Calculated properties

LiZn2InTe4 (lithium zinc indium telluride) (I-42m), under 0.5 GPa | CHGNet 0.3.0 (machine-learned potential) | average volume per atom: 31.1 A^3/atom
C40 CrSi2 (P6222) | MACE-MPA-0 (machine-learned potential) | average volume per atom: 11.9 A^3/atom; vs observed: volume = 12.02 Å³/atom (diffraction)
Na2S3 (Cmc21) | r2SCAN | average volume per atom: 21.2 A^3/atom
rock-salt PbSe (Fm-3m) | PET-MAD-S 1.6 (machine-learned potential) | average volume per atom: 29.6 A^3/atom; vs observed: volume = 28.67 Å³/atom (298 K, diffraction)
Sr2HfZrO6 (strontium hafnium zirconium oxide) (Fm-3m), under 5 GPa | TPSS | average volume per atom: 13.8 A^3/atom
GeSi2N4 (R3m), uniaxial strain ε = -1.2% along [1-100] | CHGNet 0.3.0 (machine-learned potential) | average volume per atom: 9.0 A^3/atom
W (Im-3m) | PW91 | average volume per atom: 16.1 A^3/atom; vs observed: volume = 15.85 Å³/atom (298 K, diffraction)
HgZn2Te3 (mercury zinc telluride) (P6_3mc) | r2SCAN | average volume per atom: 30.8 A^3/atom
TiNiSi4 (titanium nickel silicide) (Amm2), under 2.5 GPa | MACE-MPA-0 (machine-learned potential) | average volume per atom: 12.8 A^3/atom
CaLi5 intermetallic (P6/mmm) | SevenNet-0 (machine-learned potential) | average volume per atom: 23.8 A^3/atom
TaAs (P-6m2) | optB88-vdW | average volume per atom: 17.8 A^3/atom
SnSiO4 (F-43m) | PBEsol+U | average volume per atom: 22.4 A^3/atom
CdSn3O4 (cadmium tin oxide) (P4mm) | LDA | average volume per atom: 16.8 A^3/atom
AlIn7P2As6 (Pm) | PET-OMat-S (machine-learned potential) | average volume per atom: 28.0 A^3/atom
normal spinel In2MgO4 | MACE-MPA-0 (machine-learned potential) | average volume per atom: 13.2 A^3/atom
Ti4Si3Ge (Cmmm) | PET-MAD-S 1.6 (machine-learned potential) | average volume per atom: 14.8 A^3/atom
YCd3 intermetallic (Fm-3m), under 3 GPa | r2SCAN | average volume per atom: 21.8 A^3/atom; vs observed: YCd3 (Fm-3m) at ambient pressure: volume = 25.45 Å³/atom (diffraction)
Ti4FeS8 (titanium iron sulfide) (C2/m), under 5 GPa | CHGNet 0.3.0 (machine-learned potential) | average volume per atom: 16.0 A^3/atom; vs observed: Ti4FeS8 (C2/m) at ambient pressure: volume = 17.82 Å³/atom (diffraction)
FeRhGe (iron rhodium germanide) (P-62m) | PBEsol | average volume per atom: 13.7 A^3/atom
La2ZnSnO6 (lanthanum zinc tin oxide) (Fm-3m) | PBEsol | average volume per atom: 12.8 A^3/atom
Sr2ZrTiO6 (strontium zirconium titanium oxide) (P4/mmm) | PBE | average volume per atom: 13.5 A^3/atom
Sn2LaTaO6 (R-3) | PW91 | average volume per atom: 15.6 A^3/atom
WGeSi (Ibam), uniaxial strain ε = +1.2% along [010] | r2SCAN | average volume per atom: 14.4 A^3/atom
LaInN2 (lanthanum indium nitride) (P4/mmm), under 3 GPa | r2SCAN+rVV10 | average volume per atom: 15.6 A^3/atom